Ba2CoAgN [P4/mmm] by r²SCAN → unit cell dimension a 5.797 Å, cell length c 3.528 Å
ordered Hf0.25Zr0.75Se3 [Cm] by r2SCAN+rVV10 → mean atomic volume 24.0 Å3/atom
Sc2Ir6B [Fm-3m], (111) surface, 9.2 Å film by LDA → density of states N(E) averaged over approximately EF ± 0.2 eV 0.875 states/eV per atom
Ta5Fe [P4/mmm], (110) surface, 6.7 Å thick film by HISS → net magnetic moment μ 0.13 μB per atom
In6Ga6PN9As2 [P3m1], dopants on mutually distant sites by HSE06 (remark: doubtful: it includes the strain energy of another functional's geometry) → E(pair) − E(isolated defects) 0.385 eV
TaV3Pt4 [Fmm2] by HSEsol → density of states N(E) averaged over approximately EF ± 0.4 eV 0.603 states/eV per atom, alloy formation enthalpy from the Pmma parent compounds VPt and TaPt -13.49 meV atom⁻¹
Sr2Pt4GaAl3 [C222], Ba substituting for Sr, 1 in 6 by vdW-DF-C09 (remark: doubtful: it includes the strain energy of another functional's geometry) → ΔE_sub 0.40 eV
NbNi2Si2 [I4/mmm], neutral Nb antisite on the Ni site, 25-atom supercell, referenced to the pure elements by r²SCAN → E_form 2.61 eV
Zr2O [Pnnm] by LDA (remark: doubtful: it includes the strain energy of another functional's geometry) → formation enthalpy -2.11 eV per atom
YNiAl4Ge2 [R-3m] by SevenNet-0 (machine-learned potential) → c44 26.72 GPa, Poisson's ratio (Voigt–Reuss–Hill average) 0.365, longitudinal wave velocity of the polycrystalline aggregate 5.196 km s⁻¹, speed of sound (shear waves, polycrystal) 2.397 km s⁻¹, θD from the mean sound velocity 302.6 K
VMnFeCo [F-43m], (110) surface, 6.0 Å thick film by SevenNet-l3i5 (machine-learned potential) → γ_surf 2.52 J/m2
U3O8 [Cmmm] by PBEsol (remark: doubtful) → computed energy gap 0.00 eV [measured: U3O8 (Amm2): band gap = 1.89 eV (film, UV-vis spectroscopy)]
Ir2PdGa3 [P4/mmm], (101) surface, 14.0 Å thick film by r²SCAN → work function φ 4.34 eV
Tl2HgSnTe4 [I-42m] by HISS+SOC → computed direct band gap 0.968 eV
Ba3Hf2O7 [I4/mmm], Y substituting for Ba (9-fold site), 1 in 6 by PBEsol (remark: doubtful) → total magnetic moment per cell 0.326 Bohr magnetons, max. atomic spin moment ms 0.077 Bohr magnetons
TaNbPd [P4/nmm], (100) surface, 6.5 Å thick film by WC (remark: doubtful: it includes the strain energy of another functional's geometry) → γ_surf 2.92 J/m2